First-principles data

formula	space group	case	theory	remark	result	lab value
C14H14N4O6	P-1, No. 2	+2.4% uniaxial strain along [010]	RS-DDH	-	calculated band gap 5.17 eV	-
C26H18Se2	P-1, No. 2	-	DD-PBE0	-	calculated E_g (direct) 3.619 eV	-
CuInSeS	Cc	P1 order with 67% unlike pairs	HSE06	doubtful: it includes the strain energy of another functional's geometry	ΔE relative to the Cc configuration 0.006 meV atom⁻¹	-
MgNi8	I4/mmm, No. 139	spins ferromagnetic	PBEsol	-	formation energy from the elements -0.01 eV per atom	-
CsTmS2	R-3m, No. 166	+1% biaxial strain in the (0001) plane	PBEsol	-	maximum local spin moment 1.641 μ_B; ⟨σ_∥⟩ (tension positive) 0.756 GPa	-
ordered Cs0.5Rb0.5Br0.5I0.5	P4/mmm, No. 123	-2% uniaxial strain along [100]	PBEsol	-	calculated band gap 3.82 eV	-
SrTiN2O8	C2/c, No. 15	-2.4% biaxial strain in the (100) plane	r2SCAN	-	cell volume per atom 11.2 Å3/atom	-
Pb3ZnS4	P4/mmm, No. 123	-	MS-B86bl	doubtful	CBM effective mass 0.21 m0	-
Zr3Ta4C7	R3m, No. 160	-	MACE-MPA-0 (machine-learned potential)	without LO-TO splitting	highest-frequency Γ mode without LO–TO splitting 677 cm-1	-
Y3SiN	Cmcm, No. 63	-	r2SCAN	-	density of states within about 0.2 eV of the Fermi energy 0.831 states/eV per atom	-
CuPtNi2Al2	Amm2, No. 38	+0.8% uniaxial strain along [001]	PBEsol	-	density of states within about 0.2 eV of the Fermi energy 0.436 states/eV per atom; strain energy E_s 0.387 meV atom⁻¹; uniaxial normal stress (compression negative) 1.109 GPa	-
W2NbS5Te	P3m1, No. 156	-	HSE06+D3(BJ)	-	calculated band gap 0.00 eV	-
RbYbBr3	Pm-3m, No. 221	-	PBEsol	-	CBM effective mass 0.33 m0	-
Y2ScAlO6	R-3, No. 148	-	PBEsol	-	lowest ω_opt(Γ) (< 0 if imaginary) 119.6 cm-1; relative permittivity ε_r (electronic contribution, averaged over directions) 4.508; zero-frequency electronic refractive index (directional average) 2.123; birefringence (n_e − n_o) -0.130	-
SiI3	R-3, No. 148	-	evGW0@r²SCAN	-	calculated band gap 5.38 eV	-
Ruddlesden-Popper Ba2SnO4	-	at 3 GPa	CHGNet 0.3.0 (machine-learned potential)	-	cell volume per atom 16.5 Å3/atom	Ba2SnO4 (I4/mmm) at ambient pressure: volume 16.17 Å³/atom (diffraction)
Hg2SnGeSb3P	P1	-	PET-MAD-S 1.6 (machine-learned potential)	-	Hill shear modulus 19.39 GPa; VRH Young's modulus 51.20 GPa; polycrystalline Poisson's ratio ν (Hill average) 0.320; longitudinal sound velocity v_l (polycrystalline) 3.310 km/s; shear sound speed (polycrystalline) 1.702 km/s; elastic-constant Debye temperature T_D 181.3 K	-
C4H5N3O2	P1, No. 1	at 2 GPa	HSE06+D3	doubtful	CBM effective mass 2.85 m0	-
L10 CoPt	-	-	optB88-vdW	-	net magnetization 1.09 μ_B/atom	net moment 1.2 μB/atom
Co5Ni3Mn2	Amm2	-	SevenNet-l3i5 (machine-learned potential)	-	cell volume per atom 10.7 Å3/atom	-
CoCuInSb	P2/m, No. 10	+1.6% uniaxial strain along [010], other dimensions held	PBEsol	-	density of states within about 0.2 eV of the Fermi energy 0.516 states/eV per atom; strain energy E_s 2.156 meV atom⁻¹; uniaxial normal stress (compression negative) 2.623 GPa	-
Nb3Mo3PbGe	R3, No. 146	-	WC	-	cell volume per atom 16.9 Å3/atom	-
Mg2In2O5	P63/mmc	-	PBEsol	-	cell volume per atom 13.0 Å3/atom	-
MgHf2B6	P6/mmm, No. 191	-	TPSS	-	calculated band gap 0.00 eV	-